tetragonal Cs2MoCl4I2 (space group I4/mmm), neutral v_Cl center, 36-site supercell | BEEF-vdW | net spin moment of the cell 8.998 μB | largest spin moment on one atom 2.064 μB
CaPd2Sn, (100) surface slab, about 8 Å thick, orientation given in the ordered crystal's axes, with germanium in place of the outermost tin | HISS | work function 3.13 eV
rhombohedral FeCo2Ni4 (space group R3m), Li_Ni center (next to 3 Co and 9 Ni), 6.25% Li doping | r2SCAN | density of states within about 0.4 eV of the Fermi level 0.905 states/eV per atom | spin polarisation near the Fermi level -69.83 % | net spin moment of the cell 36.31 μB | largest spin moment on one atom 2.889 μB
monoclinic HfZrS3Se (space group C2/m), isolated sheet, 1 monolayer | r2SCAN+D3(BJ) | mean distance to the nearest neighbour 2.568 Å | height between the outermost atoms 3.045 Å | lattice constant a 3.686 Å | lattice constant b 6.383 Å
monoclinic Ti5O2(001) slab (space group C2/c), 5.4 Å thick | r2SCAN+rVV10 | work function 3.20 eV
orthorhombic Pb2CdTe3(001) slab (space group Immm), 19.9 Å thick | PBEsol | ionization energy 4.39 eV
rhombohedral Y8CTe3S3 (space group R-3m), neutral Te_Y center (5-fold site), relative to the pure elements, supercell of 30 atoms | PET-OMAD-S (machine-learned potential) | defect formation energy 1.96 eV
monoclinic Na2PdNiO4 (space group P2/m), Cu_Pd center, 25% Cu doping | r2SCAN (remark: doubtful: two programs disagree under PBEsol) | density of states within about 0.4 eV of the Fermi level 0.186 states/eV per atom | net spin moment of the cell 8.985 μB
orthorhombic V5B6 (space group Cmmm), Fe_V center (site 2 of 3), 1 out of 20 | r2SCAN+rVV10 | density of states within about 0.4 eV of the Fermi level 0.361 states/eV per atom | spin polarisation near the Fermi level -0.28 % | net spin moment of the cell 2.755 μB | largest spin moment on one atom 2.348 μB
tetragonal Ba2ScTaO6 (space group P4/mmm), neutral v_Ba center, 30-site supercell | HSE06 | theoretical widest gap near the Fermi level 1.465 eV | theoretical gap between filled and empty levels 0.000 eV | net spin moment of the cell 2 μB | largest spin moment on one atom 0.318 μB; vs observed: undoped Ba2ScTaO6 (Fm-3m): band gap 4.66 eV (powder, diffuse reflectance)
hexagonal Sc3RuGa2Al3 (space group P-62m) | r2SCAN | elastic constant C33 189.2 GPa | elastic constant C44 88.70 GPa | Poisson's ratio (Hill average) 0.225 | longitudinal speed of sound in a polycrystal 6.480 km/s | transverse speed of sound in a polycrystal 3.859 km/s | elastic Debye temperature 489.1 K
cubic MgZrIrCo (space group F-43m), Pt_Co center, 1 out of 8 | HSE06 | density of states within about 0.4 eV of the Fermi level 0.355 states/eV per atom | spin polarisation near the Fermi level -0.42 % | largest spin moment on one atom 1.641 μB
trigonal TiTa6Nb2(10-10) slab (space group P-3m1), 8.0 Å thick | r2SCAN+SOC | density of states within about 0.2 eV of the Fermi level 1.352 states/eV per atom
tetragonal LaSc3Zn4 (space group P4/mmm) | MS-B86bl | density of states within about 0.4 eV of the Fermi level 0.866 states/eV per atom
tetragonal MgLa3Y2(110) slab (space group P4/mmm), 10.3 Å thick | r2SCAN (remark: doubtful: it includes the strain energy of another functional's geometry) | surface energy 0.85 J/m2
V2Ga, (110) surface slab, ≈11 Å thick, Ga → Ge substitution at the outermost Ga sites | PBEsol | mean distance to the nearest neighbour 2.500 Å | height between the outermost atoms 9.271 Å | distance from a replaced site to the nearest atom of the rest of the film 2.651 Å